Computed values

lithium metagermanate [Imm2] by MACE-MPA-0 (machine-learned potential) -> softest optical mode frequency at q = 0 (negative if unstable) 209.7 cm^-1
TlCdCrCl6 [P312] by vdW-DF2 (remark: doubtful: it includes the strain energy of another functional's geometry) -> formation energy per atom -1.4 eV per atom
MgCd2Zn4Te7 [R3m], under biaxial strain of +0.75% in the (0001) plane by BEEF-vdW -> computed E_gap 0.9 eV
Ti6IrBi [Pm-3] by PBEsol -> softest optical mode frequency at q = 0 (negative if unstable) 95.60 cm^-1
Ta2RuCo3 [R-3m] by PBEsol+DMFT -> highest long-lived on-site d-electron moment in the paramagnetic (PM) phase 0.294 μB, maximum short-time (τ = 0) d-shell moment 1.518 μB, quasiparticle mass enhancement 1.350
CoReS4 [Cmmm] by TPSS -> density of states N(E) averaged over approximately EF ± 0.2 eV 0.830 states/eV per atom
CrFCl2 [Immm], under biaxial strain of +2% in the (001) plane by TASK (remark: doubtful) -> CBM effective mass 1.08 m0
SC16 gallium arsenide, ε_[110] = +2%, uniaxial by GFN1-xTB (tight binding) -> atomic volume 22 A^3/atom; vs lab value: unstrained GaAs (F-43m): volume = 22.59 Å³/atom (diffraction)
CuAuLi8 [I41/a], under biaxial strain of +1% in the (001) plane by HSE12s -> computed E_gap 0.0 eV
TaW3S4Se4 [Imm2], under biaxial strain of -1.6% in the (010) plane by rVV10 -> density of states N(E) averaged over approximately EF ± 0.4 eV 0.341 states/eV per atom, strain-induced change in total energy 7.686 meV/atom, avg. in-plane stress (+ = tension) -3.739 GPa
KLi3S2 [R-3m] by PBEsol -> softest optical mode frequency at q = 0 (negative if unstable) 56.29 cm^-1
CaLa3Au2Si2 [P1] by SevenNet-l3i5 (machine-learned potential) -> formation energy per atom -0.8 eV per atom